Calculated properties

With rev-vdW-DF2, we obtain for rock-salt HfN [Fm-3m] a volume of 11.5 Å³/atom. In the lab, it shows a volume of 11.53 Å³/atom (diffraction).
With HSE06@PBE, we obtain for a sheet of GaSe an ionization energy of 6.32 eV.
Calculations on orthorhombic ZrVRe [Imma] with BLYP yield a density of states within about 0.4 eV of the Fermi level of 0.747 states/eV per atom.
With PBE+D3(BJ), we obtain for a two-dimensional structure of tantalum disulfide (TaS2) a work function of 5.00 eV.
With PBEsol, we obtain for orthorhombic RuFe2 [Fmmm] a calculated band gap of 0.00 eV.
Calculations on CdZn3SeSTe2 [P3m1] (2 + 2 superlattice) with Stillinger-Weber (force field) yield a volume of 25.9 Å³/atom.
With r²SCAN, we obtain for a sheet of HfSTe (two layers, parallel, S over Hf) a calculated band gap of 0.23 eV.
With PBE+D3(BJ), we obtain for ZrTiSe2S2 [P-3m1] (2 + 2 superlattice) a volume of 21.3 Å³/atom.